Simulation summary

cotunnite-type PbBr2 in Pnma | HSE06 | theoretical energy gap: 4.06 eV; vs experimental value: band gap = 4.1 eV (8 K, two-photon excitation spectroscopy)
potassium niobium oxide in R-3, no. 148 | r2SCAN | maximum zone-center phonon frequency without the nonanalytic correction: 787 cm-1 | position of the strongest Raman peak between 120 and 400 cm⁻¹: 158 cm-1 | Raman efficiency of the most intense line between 120 and 400 cm⁻¹: 92.2 10⁻⁹ per cm and steradian | differential Raman cross-section per unit volume summed over all non-LO lines between 120 and 400 cm⁻¹: 251.0 10⁻⁹ per cm and steradian | integrated intensity of the strongest Raman peak between 120 and 400 cm⁻¹ relative to the whole spectrum: 12 %; vs experimental value: KNbO3 (orthorhombic perovskite, Amm2): highest zone-centre phonon = 602 cm⁻¹ (ceramic, 300 K, Raman scattering)
SnWO3F2 in P1, no. 1 | r²SCAN with independent particles and HSE06's gap, at long wavelengths | IPA birefringence Δn(0) in the static limit: 0.139 | index of refraction n(λ → ∞) at the independent-particle level: 2.03
Al2Zr3Te8Cl2 in P-3m1, no. 164 | r2SCAN | ρ_calc: 4.75 g/cm³ | decomposition energy (negative if stable): 12 meV per atom | cohesive energy of the solid: 4.07 eV atom⁻¹ | density of states at the Fermi level: 0.06 per eV per atom
Cs2Ti3O7 in P21/c | r²SCAN+rVV10 | theoretical energy gap: 4.08 eV
KNbB2O6 in Pmn21, no. 31 | r²SCAN+rVV10 | theoretical energy gap: 3.89 eV
Mg5HfAl2B4 in P-6m2, no. 187 | PBEsol | ρ_calc: 3.63 g/cm³ | density of states at the Fermi level: 0.31 per eV per atom
LiInSb in F-43m, no. 216, wavelength: 250, thickness: 10 | r2SCAN | colour coordinate b*: 4 | CIELAB chroma C*ab: 16 | solar-weighted absorptance of a planar surface: 48 % | light transmittance τv for a 10-nm-thick layer: 23 % | hyperbolic bandwidth: 0.00 eV
HfTi2S6 in C2/m, no. 12 | r²SCAN+D4 | theoretical Kane parameter Ep for the transition across the lowest direct bandgap: 0.04 eV
sodium antimony disulfide in P2/c, no. 13 | r2SCAN | ΔHf: -0.75 eV atom⁻¹
CsSb3O4Br2 in Amm2, no. 38 | r2SCAN | ΔHf: -1.37 eV atom⁻¹
cesium hexafluorohafnate in P-3m1, no. 164, gap: HSE06, wavelength: 589, thickness: 500 | r²SCAN with independent particles and HSE06's gap | ε∞ (IPA): 2.28
NaSnS2 in R-3m, no. 166 | r²SCAN+rVV10 | ΔHf: -0.83 eV atom⁻¹
K2HfSe3 in C2/m, gap: G0W0 | the Bethe-Salpeter equation (on r²SCAN's bands, from G0W0's gap) | theoretical excitation energy of the lowest bright exciton (using the G0W0 quasiparticle gap): 3.13 eV
RbBCl4 in I41/a, no. 88 | r²SCAN+rVV10 | ρ_calc: 2.49 g/cm³ | decomposition energy (negative if stable): 43 meV per atom | cohesive energy of the solid: 3.64 eV atom⁻¹
SrAuGe in P-6m2, no. 187 | r2SCAN | theoretical energy gap: 0.00 eV